hybrid DFT (HSE06) predicts that MnPrSi in #129 has a DOS within ~0.2 eV of EF of 0.779 states/eV per atom, a spin polarization ratio near the Fermi energy of 36.07 % and a largest local magnetic moment (spin contribution) of 2.490 Bohr magnetons. Experiment gives MnPrSi (Pmmn) an ordered moment of 2.86 μB (for Mn, 2 K, neutron powder diffraction).